DFT results

## MoAlSi in P3₂12
DFT-r2SCAN results
computed band-gap energy: 0.00 eV

## Ti3O4F4 in Pm
DFT-r2SCAN results
magnetization M: 0.00 μB per atom

## Rb₂PoO₃ in P3̄
DFT-r2SCAN results
computed minimum direct energy gap: 3.97 eV

## hafnium molybdate in P3̄m1
DFT-r2SCAN results
clamped-ion dielectric permittivity ε(∞): 3.53
wavenumber of the lowest optical phonon at the Γ point: 38 cm⁻¹
top of the phonon spectrum at Γ with the LO–TO correction applied: 1024 cm⁻¹

## brucite-type zinc dihydroxide
rev-vdW-DF2 results
mean atomic volume: 8.2 Å^3/atom
measured: Zn(OH)2 (P212121): volume 10.69 Å³/atom (diffraction)

## BaSb₂S₄ in C2/m
DFT-HSE06 results
computed band-gap energy: 0.64 eV

## Zr₂VO₅(PO₄) in Aem2
DFT-r2SCAN results
remark: without LO-TO splitting
maximum zone-center phonon frequency (no LO-TO splitting): 1223 cm⁻¹

## BaGaSnH in P3m1
r²SCAN+rVV10 results
computed band-gap energy: 0.62 eV

## Sr₄NiPdCu₂ in Pm
r²SCAN with the coupling to phonons results
electronic specific heat coefficient γ calculated with r2SCAN: 14.33 mJ/(mol K²)

## ordered Ba₀.₅Ca₀.₅Te in R3̄m
r²SCAN+rVV10 results
formation energy per atom: -2.00 eV atom⁻¹

## MgIr₂Ga in Fm3̄m
DFT-r2SCAN results
computed band-gap energy: 0.00 eV

## YNiC₂ in Amm2
r²SCAN+rVV10 results
spin polarization of the current (negative for minority spin): 0.0 %
rms group velocity of electrons at the Fermi energy: 4.26 10⁵ m/s
ω_p,min over all directions: 1.91 eV
product of bulk resistivity and electron mean free path: 20.9 10⁻¹⁶ Ω m²
ρλ along the best axis: 10.2 10⁻¹⁶ Ω m²
(ρλ)_max (worst axis): 60.5 10⁻¹⁶ Ω m²